Computed values

crystal, symmetry, case, observed, theory, remark, result
NiRu, P3m1, -, -, r²SCAN, -, resistivity from phonons at 300 K (in the basal plane) 18.20 μΩ cm; resistivity from phonons at 300 K (along c) 32.04 μΩ cm; electron-phonon coupling constant λ 0.605; electrons' mean free path at 300 K 3.039 nm
RhLaP, I4₁md, -, "electron–phonon coupling constant = 0.52 (by McMillan's formula, review quoting the group's 2014 measurements)", r²SCAN, -, resistivity from phonons at 300 K (in the basal plane) 66.18 μΩ cm; resistivity from phonons at 300 K (along c) 90.32 μΩ cm; electron-phonon coupling constant λ 0.602; electrons' mean free path at 300 K 2.970 nm
Ru₂Mo, P-6m2, -, -, r²SCAN, -, resistivity from phonons at 300 K (in the basal plane) 17.76 μΩ cm; resistivity from phonons at 300 K (along c) 26.85 μΩ cm; electron-phonon coupling constant λ 0.811; electrons' mean free path at 300 K 4.008 nm
Hf₂CS, R-3m, using the Hf₂CSe cell parameters, -, PBEsol, -, resistivity from phonons at 300 K (in the basal plane) 32.80 μΩ cm; resistivity from phonons at 300 K (along c) 306.5 μΩ cm; electron-phonon coupling constant λ 0.521; electrons' mean free path at 300 K 6.065 nm
fcc silver, -, "biaxially strained by +3% in the (111) plane, cell otherwise fixed", "unstrained Ag (Fm-3m): resistivity = 1.6 μΩ cm (300 K), resistivity = 1.63 μΩ cm (bulk), electron–phonon coupling constant = 0.1 (point-contact (transport-like) lambda, free-electron model, point-contact spectroscopy)", PBEsol, -, resistivity from phonons at 300 K (in the basal plane) 2.154 μΩ cm; resistivity from phonons at 300 K (along c) 2.045 μΩ cm; electron-phonon coupling constant λ 0.157; electrons' mean free path at 300 K 42.16 nm
HfNi2Si2, I4/mmm, -, -, r²SCAN, -, resistivity from phonons at 300 K (in the basal plane) 15.55 μΩ cm; resistivity from phonons at 300 K (along c) 8.376 μΩ cm; electron-phonon coupling constant λ 0.303; electrons' mean free path at 300 K 8.789 nm
RuIr2, I4/mmm, -, -, PBEsol, -, resistivity from phonons at 300 K (in the basal plane) 5.816 μΩ cm; resistivity from phonons at 300 K (along c) 7.674 μΩ cm; electron-phonon coupling constant λ 0.428; electrons' mean free path at 300 K 7.936 nm
Ti6BSb2, P-62m, -, -, r²SCAN, doubtful, resistivity from phonons at 300 K (in the basal plane) 176.1 μΩ cm; resistivity from phonons at 300 K (along c) 31.90 μΩ cm; electron-phonon coupling constant λ 0.198; electrons' mean free path at 300 K 6.706 nm
InPd₂Sr, R-3m, -, -, r²SCAN, -, resistivity from phonons at 300 K (in the basal plane) 7.291 μΩ cm; resistivity from phonons at 300 K (along c) 28.95 μΩ cm; electron-phonon coupling constant λ 0.330; electrons' mean free path at 300 K 11.90 nm
LuTiSi, P4/nmm, -, -, r²SCAN, -, resistivity from phonons at 300 K (in the basal plane) 37.56 μΩ cm; resistivity from phonons at 300 K (along c) 74.29 μΩ cm; electron-phonon coupling constant λ 0.286; electrons' mean free path at 300 K 4.628 nm
ZrRh2, P63/mmc, on the lattice of NbRh2, -, PBEsol, -, resistivity from phonons at 300 K (in the basal plane) 29.55 μΩ cm; resistivity from phonons at 300 K (along c) 13.60 μΩ cm; electron-phonon coupling constant λ 0.241; electrons' mean free path at 300 K 8.683 nm
HfScMg, P4/nmm, -, -, r²SCAN, -, resistivity from phonons at 300 K (in the basal plane) 30.28 μΩ cm; resistivity from phonons at 300 K (along c) 100.1 μΩ cm; electron-phonon coupling constant λ 0.457; electrons' mean free path at 300 K 7.872 nm
Os₂CaAs₂, I4/mmm, -, -, r²SCAN, -, resistivity from phonons at 300 K (in the basal plane) 49.99 μΩ cm; resistivity from phonons at 300 K (along c) 28.97 μΩ cm; electron-phonon coupling constant λ 0.419; electrons' mean free path at 300 K 5.947 nm
WZrTa₂C₂, P3m1, using the Ta₂NbWC₂ cell parameters, -, PBEsol, -, resistivity from phonons at 300 K (in the basal plane) 42.49 μΩ cm; resistivity from phonons at 300 K (along c) 69.58 μΩ cm; electron-phonon coupling constant λ 0.304; electrons' mean free path at 300 K 7.130 nm
CoMo₂, I4/mcm, -, -, r²SCAN, -, resistivity from phonons at 300 K (in the basal plane) 71.71 μΩ cm; resistivity from phonons at 300 K (along c) 57.13 μΩ cm; electron-phonon coupling constant λ 0.994; electrons' mean free path at 300 K 1.520 nm
Ni₂PtTi, P4/mmm, -, -, r²SCAN, -, resistivity from phonons at 300 K (in the basal plane) 11.56 μΩ cm; resistivity from phonons at 300 K (along c) 15.04 μΩ cm; electron-phonon coupling constant λ 0.067; electrons' mean free path at 300 K 41.08 nm
AuHfTi, P-3m1, -, -, r²SCAN, doubtful, resistivity from phonons at 300 K (in the basal plane) 111.8 μΩ cm; resistivity from phonons at 300 K (along c) 119.5 μΩ cm; electron-phonon coupling constant λ 1.188; electrons' mean free path at 300 K 1.336 nm
Al₃Cu₂Ba, P6/mmm, -, -, r²SCAN, -, resistivity from phonons at 300 K (in the basal plane) 21.14 μΩ cm; resistivity from phonons at 300 K (along c) 12.65 μΩ cm; electron-phonon coupling constant λ 0.359; electrons' mean free path at 300 K 9.628 nm
In₄Ag₂Zr, P4/mmm, -, -, r²SCAN, -, resistivity from phonons at 300 K (in the basal plane) 14.97 μΩ cm; resistivity from phonons at 300 K (along c) 29.65 μΩ cm; electron-phonon coupling constant λ 0.409; electrons' mean free path at 300 K 10.56 nm
Co₂CaGe₂, I4/mmm, -, -, r²SCAN, -, resistivity from phonons at 300 K (in the basal plane) 17.36 μΩ cm; resistivity from phonons at 300 K (along c) 9.003 μΩ cm; electron-phonon coupling constant λ 0.167; electrons' mean free path at 300 K 14.21 nm
HfNbN2, P-6m2, 3 + 3 superlattice, -, r²SCAN, -, resistivity from phonons at 300 K (in the basal plane) 58.28 μΩ cm; resistivity from phonons at 300 K (along c) 86.62 μΩ cm; electron-phonon coupling constant λ 0.458; electrons' mean free path at 300 K 5.457 nm
GaAgZr₂, P4/mmm, -, -, r²SCAN, -, resistivity from phonons at 300 K (in the basal plane) 27.46 μΩ cm; resistivity from phonons at 300 K (along c) 57.31 μΩ cm; electron-phonon coupling constant λ 0.700; electrons' mean free path at 300 K 4.200 nm
InPd, P6/mmm, -, -, PBEsol, -, resistivity from phonons at 300 K (in the basal plane) 27.83 μΩ cm; resistivity from phonons at 300 K (along c) 4.029 μΩ cm; electron-phonon coupling constant λ 0.268; electrons' mean free path at 300 K 15.64 nm
rutile iridium oxide, -, "ε = +3% along [001], all other strain components zero", "unstrained IrO2 (rutile, P42/mnm): resistivity = 28 μΩ cm (single crystal, in the basal plane, 300 K, resistivity), resistivity = 49 μΩ cm (single crystal, along c, 300 K, resistivity)", r²SCAN, -, resistivity from phonons at 300 K (in the basal plane) 8.211 μΩ cm; resistivity from phonons at 300 K (along c) 13.00 μΩ cm; electron-phonon coupling constant λ 0.166; electrons' mean free path at 300 K 14.43 nm
CoRu₂, P-62m, -, -, r²SCAN, -, resistivity from phonons at 300 K (in the basal plane) 34.87 μΩ cm; resistivity from phonons at 300 K (along c) 20.24 μΩ cm; electron-phonon coupling constant λ 0.531; electrons' mean free path at 300 K 3.457 nm
WV₂Si₂, P4/mbm, -, -, r²SCAN, -, resistivity from phonons at 300 K (in the basal plane) 52.39 μΩ cm; resistivity from phonons at 300 K (along c) 88.24 μΩ cm; electron-phonon coupling constant λ 0.834; electrons' mean free path at 300 K 2.252 nm
Pd₅CuAs, P4/mmm, -, -, r²SCAN, -, resistivity from phonons at 300 K (in the basal plane) 8.982 μΩ cm; resistivity from phonons at 300 K (along c) 8.029 μΩ cm; electron-phonon coupling constant λ 0.203; electrons' mean free path at 300 K 14.63 nm
TiVB4, P6/mmm, 1 + 1 superlattice, -, r²SCAN, doubtful: two programs disagree under PBEsol, resistivity from phonons at 300 K (in the basal plane) 7.646 μΩ cm; resistivity from phonons at 300 K (along c) 8.932 μΩ cm
CuBaGe, P-6m2, -, -, r²SCAN, -, resistivity from phonons at 300 K (in the basal plane) 24.77 μΩ cm; resistivity from phonons at 300 K (along c) 308.4 μΩ cm; electron-phonon coupling constant λ 0.508; electrons' mean free path at 300 K 5.537 nm
Ti₂ZrSi₂, P4/mbm, -, -, r²SCAN, -, resistivity from phonons at 300 K (in the basal plane) 33.43 μΩ cm; resistivity from phonons at 300 K (along c) 17.64 μΩ cm; electron-phonon coupling constant λ 0.337; electrons' mean free path at 300 K 5.059 nm
Hf₄C₂SbTe, P-6m2, -, -, r²SCAN, -, resistivity from phonons at 300 K (in the basal plane) 22.20 μΩ cm; resistivity from phonons at 300 K (along c) 48.54 μΩ cm; electron-phonon coupling constant λ 0.381; electrons' mean free path at 300 K 8.970 nm
PdNbGe, P-6m2, -, -, r²SCAN, -, resistivity from phonons at 300 K (in the basal plane) 53.05 μΩ cm; resistivity from phonons at 300 K (along c) 45.33 μΩ cm; electron-phonon coupling constant λ 0.789; electrons' mean free path at 300 K 2.691 nm